{"formula": "Ba2TaO3N", "sg": "Cmcm", "case": "no spin", "xc": "DFT-PBE", "enthalpy of formation [eV atom⁻¹]": -2.48}
{"formula": "tetragonal zirconium vanadium telluride (ZrVTe)", "sg": "P4/nmm, #129", "xc": "r2SCAN+rVV10", "enthalpy of formation [eV atom⁻¹]": -0.51}
{"formula": "rocksalt zirconium(IV) carbide", "sg": "Fm-3m, #225", "xc": "DFT-PBE", "enthalpy of formation [eV atom⁻¹]": -0.86, "expt.": "formation enthalpy -45 kcal/mol (NaCl type)"}
{"formula": "K3Ni2Br4Cl3", "sg": "Immm", "xc": "r2SCAN+rVV10", "enthalpy of formation [eV atom⁻¹]": -1.47}
{"formula": "orthorhombic Fe-Co-Ir compound FeCo2Ir5", "sg": "Immm, #71", "xc": "DFT (r2SCAN)", "enthalpy of formation [eV atom⁻¹]": 0.00}
{"formula": "VWO2Cl4", "sg": "C2/c", "xc": "r2SCAN+U", "enthalpy of formation [eV atom⁻¹]": -1.59}
{"formula": "Sm2RhPd3In2", "sg": "Pn-3m", "xc": "DFT-PBE", "enthalpy of formation [eV atom⁻¹]": -0.71}
{"formula": "hexagonal yttrium platinum silicide (Y2PtSi2)", "sg": "P63/mmc, #194", "xc": "DFT (r2SCAN)", "enthalpy of formation [eV atom⁻¹]": -0.97}
{"formula": "tetragonal strontium chromium antimonide (SrCrSb)", "sg": "P4/nmm, #129", "xc": "r2SCAN+rVV10", "enthalpy of formation [eV atom⁻¹]": -0.69}
{"formula": "Ba2MgP2", "sg": "Cmc21", "xc": "hybrid DFT (HSE06)", "enthalpy of formation [eV atom⁻¹]": -1.14}
{"formula": "tetragonal Sc-Ga compound Sc5Ga3", "sg": "I4/mcm, #140", "case": "spin-paired calculation", "xc": "DFT (r2SCAN)", "enthalpy of formation [eV atom⁻¹]": -0.59, "expt.": "Sc5Ga3 (P63/mcm): formation enthalpy -475.2 kJ/mol, or -0.6156 eV/atom (powder, 298 K, direct synthesis calorimetry)"}
{"formula": "orthorhombic ZnIBr", "sg": "Pna21, #33", "xc": "HSEsol", "enthalpy of formation [eV atom⁻¹]": -0.86}
{"formula": "tetragonal potassium iron nitride (KFe2N2)", "sg": "I4/mmm, #139", "xc": "DFT (r2SCAN)", "enthalpy of formation [eV atom⁻¹]": -0.15}
{"formula": "cubic perovskite KMnF3", "sg": "Pm-3m", "xc": "DFT (r2SCAN)", "enthalpy of formation [eV atom⁻¹]": -3.00}
{"formula": "monoclinic lithium lanthanum cobalt oxide (LiLa4CoO8)", "sg": "C2/m, #12", "xc": "hybrid DFT (HSE06)", "enthalpy of formation [eV atom⁻¹]": -2.99}
{"formula": "hexagonal strontium silver silicide (SrAgSi)", "sg": "P-6m2, #187", "xc": "DFT-PBE", "enthalpy of formation [eV atom⁻¹]": -0.33}
{"formula": "rhombohedral GeAs2Te4", "sg": "R-3m, #166", "xc": "DFT (r2SCAN)", "enthalpy of formation [eV atom⁻¹]": 0.02}
{"formula": "BaSrVO4", "sg": "Cc", "xc": "r2SCAN+U", "enthalpy of formation [eV atom⁻¹]": -2.95}
{"formula": "hexagonal Ca2NI", "sg": "P63/mmc, #194", "xc": "r2SCAN+rVV10", "enthalpy of formation [eV atom⁻¹]": -1.43}
{"formula": "rhombohedral rubidium ruthenium niobium oxide (Rb2RuNbO6)", "sg": "R-3, #148", "xc": "DFT (r2SCAN)", "enthalpy of formation [eV atom⁻¹]": -2.03}
{"formula": "RbKNb2O6", "sg": "P4/mmm", "case": "no spin", "xc": "r2SCANh", "enthalpy of formation [eV atom⁻¹]": -2.72}
{"formula": "orthorhombic potassium manganese oxide (KMnO2)", "sg": "Pmma, #51", "xc": "r2SCAN+U+rVV10", "enthalpy of formation [eV atom⁻¹]": -1.96}
{"formula": "orthorhombic AgBS3", "sg": "Pna21, #33", "xc": "DFT (r2SCAN)", "enthalpy of formation [eV atom⁻¹]": -0.31}
{"formula": "cubic YbH3 (ytterbium(III) hydride)", "sg": "Fm-3m, #225", "xc": "DFT (r2SCAN)", "enthalpy of formation [eV atom⁻¹]": -0.50}